According to r2SCAN+rVV10, K2UZr2Te6 (C2/m) has a calculated E_g (with SOC) of 0.00 eV.

According to r2SCAN+rVV10 shifted to the HSE06 gap, Cs3ScS3 (C2/m) has an energy at which direct absorption first reaches 1 per micrometre of 3.96 eV, a calculated offset of the absorption onset above the band gap of 0.40 eV, an energy at which direct absorption first reaches 10 per micrometre of 4.40 eV, an absorption coefficient at 589 nm from direct transitions of 0.00 per μm and a theoretical maximum power conversion efficiency of a 0.5 μm thick solar cell from direct absorption of 0.2 %.

At the r2SCAN level, YZr2Co9 (R-3m) shows an average net Bader charge per Y atom of 1.64 e, an average net Bader charge per Zr atom of 1.45 e and an average net Bader charge per Co atom of -0.50 e.

At the r2SCAN+rVV10 shifted to the HSE06 gap level, K2GeP2 (Ibam) shows a static index of refraction (electronic only) of 2.39, an electronic dielectric constant of 5.73, a refractive index n (λ = 589 nm) of 2.65, a long-wavelength refractive-index anisotropy of 0.360, a Δn at 589 nm of 0.500 and an energy at which direct absorption first reaches 1 per micrometre of 2.29 eV.

At the r2SCAN level, HfPo (P63/mmc) shows an average net Bader charge per Hf atom of 1.21 e and an average net Bader charge per Po atom of -1.21 e.

At the r2SCAN+U level, AgMgNiF6 (C2/c) shows an elastic constant C46 of -7.7 GPa.

According to HSE06, K2BaCe3O8 (R3m) has a calculated electronic band gap of 4.15 eV.

According to r2SCAN+rVV10, Ba4BiP (P4/mmm) has a DOS(E_F) (with SOC) of 0.49 per eV per atom.

At the r2SCAN level, Zr4Cu3P8 (P-4m2) shows a CIELAB lightness L* of 77, a redness (a*) of 0.00, a CIE b* of 4 and a CIE 1976 a,b chroma of 4.

According to r2SCAN+rVV10, Cs5SiAs3 (Pnma) has a volume of 37.8 Å³/atom. In the lab, Cs5SiAs3 (Pnma) shows a volume of 38.42 Å³/atom (diffraction).

According to HSE06, Na2USnSe4 (P2/m) has a calculated minimum direct band gap of 1.53 eV.

At the r2SCAN+rVV10 level, AgBSe2 (P-1) shows an elastic constant C45 of -0.2 GPa, an elastic constant C46 of -0.8 GPa and an elastic constant C56 of -2.0 GPa.